GaHf2Pt2Sb in I-42d, #122; PET-OMAD-S (machine-learned potential); average volume per atom 20.1 Å³ per atom
Cs2K2Mg4SbAs3 in I4mm, -0.75% biaxial strain in the (001) plane; PBEsol; average volume per atom 29.8 Å³ per atom
Ag2AlCdGaS8Zn3 in P1, #1; SevenNet-l3i5 (machine-learned potential); average volume per atom 21.8 Å³ per atom
B19 WIr in Pmma; PET-OMat-S (machine-learned potential); average volume per atom 15.2 Å³ per atom [measured: volume = 14.78 Å³/atom (diffraction)]